First-principles data

Formula  Symmetry  Functional  Remark  Result  observed
HgGa<sub>2</sub>P<sub>3</sub>H<sub>3</sub>Te  Cmc2<sub>1</sub>, no. 36  HSEsol  -  calculated minimum direct energy gap 2.00 eV; calculated E<sub>gap</sub> with SO coupling 1.94 eV; density 4.80 g/cm³; energy relative to the most stable decomposition products 52 meV atom⁻¹  -
olivine-type Mg<sub>2</sub>GeSe<sub>4</sub>  -  HSE  -  calculated minimum direct energy gap 2.55 eV  band gap = 2.02 eV (orthorhombic, single crystal)
ordered Co<sub>2</sub>Sn<sub>3</sub>Te<sub>1.5</sub>S<sub>1.5</sub>  R3, no. 146  HSE  -  calculated minimum direct energy gap 1.15 eV  -
MgCdZn2Se4  I-42m  HSE  -  calculated minimum direct energy gap 2.43 eV  -
CaAl9Bi2Sb7Te  R3m  HSE  -  calculated minimum direct energy gap 1.13 eV  -
BaCd<sub>2</sub>As<sub>2</sub>  I4/mmm, no. 139  HSEsol  -  calculated minimum direct energy gap 0.54 eV; calculated E<sub>gap</sub> with SO coupling 0.25 eV; density 6.64 g/cm³; energy relative to the most stable decomposition products 62 meV atom⁻¹  BaCd2As2 (P-3m1): band gap = 0.73 eV (powder, photoluminescence)
HfB<sub>2</sub>O<sub>5</sub>  P2<sub>1</sub>/c, no. 14  HSE  -  calculated minimum direct energy gap 6.42 eV  -
Si<sub>15</sub>As<sub>11</sub>  P2/m, no. 10  HSE  -  calculated minimum direct energy gap 1.62 eV  -
NdTiTaO<sub>6</sub>  Pc, no. 7  r²SCANh  4f levels left out  calculated minimum direct energy gap 4.93 eV; calculated E<sub>gap</sub> with SO coupling 4.89 eV  -
KMgBO<sub>3</sub>  P2<sub>1</sub>3, no. 198  HSE  -  calculated minimum direct energy gap 6.46 eV  -
Sm<sub>6</sub>OsO<sub>12</sub>  R-3, no. 148  HSE  4f levels left out  calculated minimum direct energy gap 1.41 eV  -
BeSnTe<sub>2</sub>  I-42d, no. 122  HSE06+D3  -  calculated minimum direct energy gap 0.38 eV; calculated E<sub>gap</sub> with SO coupling 0.09 eV; density 5.81 g/cm³; energy relative to the most stable decomposition products 232 meV atom⁻¹  -